Computed values

| formula | symmetry | case | method | remark | result | measured |
|---|---|---|---|---|---|---|
| siderite (FeCO3) | - | - | HSE06+D3 | D3 may have made this false | single-crystal elastic constant C33 148 GPa; single-crystal elastic constant C44 41.8 GPa; single-crystal elastic constant C66 55.5 GPa | C33 125 GPa (by Brillouin spectroscopy), C44 41 GPa (by Brillouin spectroscopy), C66 59 GPa (give or take 3, by Brillouin spectroscopy) |
| Tb3Fe5O12 garnet | - | - | DFT (LDA) | - | single-crystal elastic constant C33 275 GPa; single-crystal elastic constant C44 71.3 GPa; single-crystal elastic constant C66 71.3 GPa | - |
| BaCuB2O5 | #5 | - | revPBE+D3 | - | high-frequency dielectric constant ε∞ 4.01 | - |
| 1T-HfTe2 | - | - | PBE+D3 | - | ΔEf -0.81 eV per atom | - |
| Pd | - | - | BEEF-vdW | - | length of lattice vector a 3.987 Å | a = 3.89 Å (fcc, 298 K) |
| Tl6SeI4 | P4/mnc | on the r2SCAN+rVV10 structure | DD-RSH-CAM with spin-orbit coupling | - | calculated energy gap 1.89 eV | band gap 1.86 eV (tetragonal, direct) |
| chalcopyrite CdGeAs2 | - | - | revTPSS | - | longitudinal sound velocity 4.07 km s⁻¹; vT 2.20 km s⁻¹; TD 247 K | longitudinal speed of sound 3.78 km/s, Debye temperature 253 K (single crystal) |
| otavite (CdCO3) | R-3c | - | vdW-DF3-opt2 | - | ΔEf -1.47 eV per atom | formation enthalpy -752.1 kJ/mol (otavite, 298.15 K, solubility) |
| 413 MAX phase AlTi4N3 | - | - | PBEsol, at 300 K with vibrations, on the crystal relaxed again in that | - | atomic volume 11.2 Å³ per atom | volume 11.33 Å³/atom (diffraction) |
| Nb3Ir | Pm-3n | - | BEEF-vdW | - | ΔEf -0.42 eV per atom | - |
| seligmannite (PbCuAsS3) | - | - | r2SCAN-L | - | atomic volume 23.2 Å³ per atom | volume 22.44 Å³/atom (diffraction) |
| pyrite FeS2 | - | on the r2SCAN structure | LC-ωPBE | - | calculated energy gap 7.24 eV | - |